First-principles data

According to EAM (force field), Ti5Mo6Cu (space group Immm) has a lowest optical phonon frequency at Γ (imaginary shown as negative) of 113.9 1/cm.
According to HSE06, Cr3PtAu4 (space group P2/m) has a calculated electronic band gap of 0.00 eV.
In experiments on Ag3Sn (Pmmn), the volume is 18.49 Å³/atom (diffraction). According to r2SCAN, Ag3Sn (space group Fm-3m) has a mean atomic volume of 19.0 Å³/atom.
According to PBEsol+D3, PbS (space group Pm-3m) (P = 1.5 GPa) (remark: doubtful) has a DOS within ~0.2 eV of EF of 0.381 states/eV per atom.
According to HISS, NbCr3Al2C2 (space group P3m1) ((0001) in-plane biaxial strain of -2%) has a mean atomic volume of 11.2 Å³/atom.
According to HSE06, B2Al5As4Bi3 (space group R3m) (P = 4 GPa) has a DOS within ~0.4 eV of EF of 0.093 states/eV per atom.
According to Stillinger-Weber (force field), Cd5S3Te2 (space group Imm2) has a VRH shear modulus G of 29.24 GPa, a VRH-averaged elastic modulus E of 73.82 GPa, a VRH Poisson's ratio of 0.262, a polycrystalline longitudinal elastic wave velocity vl of 4.107 km/s, a transverse wave speed cT in a polycrystalline solid of 2.331 km/s and an elastic-constant Debye temperature TD of 253.5 K.
According to r2SCAN, K2TeI2Br2 (space group Amm2) has a relative energy vs. Fmmm ordering of 16.22 meV per atom.
At the r2SCAN level, BaScAlO4 (space group Imma) shows an orientationally averaged effective hole mass (harmonic average) of 1.205 m_0.
According to LDA (VWN), EuGe3 (space group P63/mmc) has a calculated electronic band gap of 0.00 eV.
According to PBEsol, SnGeO4 (space group I-4m2) has a compression modulus of 164 GPa.
According to MACE-MPA-0 (machine-learned potential), V2CoGa (space group Ama2) has a mean atomic volume of 12.6 Å³/atom.